Calculated properties

When the point defect Mo(W) in Nb3W (space group Fm-3m, No. 225) (1 in 8) is calculated with PBE, the lattice constant a is 6.539 Å, the mean distance between the dopant and its 8 nearest neighbours is 2.825 Å and the change in cell volume per atom is -0.062 %.
We ran r²SCAN on the (010) face of IrGe (space group Pnma, No. 62) (5.3 Å film) and found that its specific surface energy is 1.75 J m⁻².
We ran r²SCAN on the neutral point defect Vac(N) (site 3 of 4) in Hf3Nb5N8 (space group Pmm2, No. 25) (32-atom cell, from the pure elements) (remark: doubtful: it includes the strain energy of another functional's geometry) and found that its formation energy is 3.25 eV.
We ran optB88-vdW on Ag3Cu3Sn2 (space group Pm) (remark: doubtful: it includes the strain energy of another functional's geometry) and found that its formation energy per atom is 0.12 eV per atom.
We ran PBE on a neutral Sb vacancy in zinc-blende InSb (space group F-43m) (32-atom cell) (remark: doubtful) and found that its total spin moment per cell is 0.223 Bohr magnetons and its largest local magnetic moment (spin contribution) is 0.020 Bohr magnetons.
When the (10-10) surface of PtPb (space group P63/mmc) (3.8 Å film) is calculated with PBE, the mean nearest-neighbour (NN) spacing is 2.807 Å, the separation of the film's two opposite outermost atomic planes is 2.311 Å and the min. internuclear distance is 2.774 Å.
We ran PBEsol on the (11-20) face of Cd4As2S (space group P3m1, No. 156) (6.7 Å film) and found that its specific surface energy is 0.26 J m⁻².
We ran PBEsol on the point defect F(O) (next to 4 Be) in Be3ZnO4 (space group Amm2, No. 38) (1 in 16) (remark: doubtful: it includes the strain energy of another functional's geometry) and found that its energy of substitution is 2.18 eV.
We ran r2SCAN+rVV10 on Ti3Pb (space group P6_3/mmc, No. 194) and found that its DOS within ~0.2 eV of EF is 1.109 states/eV per atom.
We ran r²SCAN on the (100) face of HfZrN (space group Cmmm, No. 65) (3.7 Å film) and found that its work function is 3.74 eV.
We ran LDA on In3Ga2AlN6 (space group Cm, No. 8) and found that its theoretical maximum gap around the Fermi energy is 0.783 eV and its theoretical highest occupied to lowest unoccupied eigenvalue gap is 0.783 eV.
When the neutral point defect Vac(Nb) in ordered Ta0.5Nb0.5C (space group P-6m2, No. 187) (32-atom cell) is calculated with r²SCAN (remark: doubtful), the DOS within ~0.4 eV of EF is 0.333 states/eV per atom.
We ran rVV10 on the neutral point defect Vac(Mo) in WMoSTe3 (space group P3m1, No. 156) (24-atom cell, from the pure elements) and found that its formation energy is 3.18 eV.
We ran rev-vdW-DF2 on Li4Sc2TaNbS8 (space group C2/m) and found that its DOS within ~0.4 eV of EF is 0.361 states/eV per atom.
We ran PBE on the (001) face of rock-salt TiC (space group Fm-3m, No. 225) (17.2 Å film) and found that its DOS within ~0.2 eV of EF is 0.124 states/eV per atom.
When the point defect Mn(Ru) in LaRu4P12 (space group Im-3, No. 204) (1 in 8) is calculated with r²SCAN, the lattice constant a is 8.088 Å, the mean distance between the dopant and its 6 nearest neighbours is 2.383 Å and the change in cell volume per atom is 0.104 %.
When the neutral point defect Se(S) (site 2 of 2) in NbSSe (space group Pm, No. 6) (36-atom cell) is calculated with PBE+D3(BJ) (remark: doubtful: it relaxed to a cell whose proportions differ from the given one's by over 8%), the DOS within ~0.4 eV of EF is 0.663 states/eV per atom.
When hcp Rh (space group P63/mmc) is calculated with PBEsol, the atomic volume is 13.5 Å^3/atom. In experiments on Rh (Fm-3m), the volume is 13.75 Å³/atom (diffraction).
We ran SevenNet-0 (machine-learned potential) on Na2MnCl4 (space group Pbam, No. 55) and found that its atomic volume is 23.2 Å^3/atom. Experiment gives it a volume of 22.66 Å³/atom (diffraction).
When a neutral Si vacancy (site 2 of 5) in GeSi5 (space group Cmc21) (36-atom cell, Ge-rich) is calculated with MACE-MPA-0 (machine-learned potential), the formation energy is 2.54 eV.
We ran PBE on a neutral Se-on-Sb antisite (site 1 of 2) in a sheet of GeSb2SeTe3 (28-atom cell) (remark: doubtful: the moment doesn't fit the electron count, so bands are partly filled on this k-mesh) and found that its total spin moment per cell is 0.555 Bohr magnetons and its largest local magnetic moment (spin contribution) is 0.051 Bohr magnetons.
When the (11-20) surface of YTe (space group P63/mmc) (4.2 Å film) is calculated with PBE, the DOS within ~0.2 eV of EF is 0.792 states/eV per atom.
We ran MACE-MPA-0 (machine-learned potential) on Zr2TiSi3O12 (space group P2, No. 3) and found that its polycrystalline shear wave velocity is 2.637 km s⁻¹ and its Debye characteristic temperature from elastic data is 347.8 K.
We ran PBE on the neutral point defect Vac(N) in ordered Sc0.5Al0.5N (space group C2/m, No. 12) (under +1% of biaxial strain in the (11-20) plane ({110} on the underlying cubic axes), 36-atom cell) and found that its mean outward NN displacement Δr around the defect is 0.070 Å and its largest displacement magnitude among host-lattice atoms is 0.100 Å.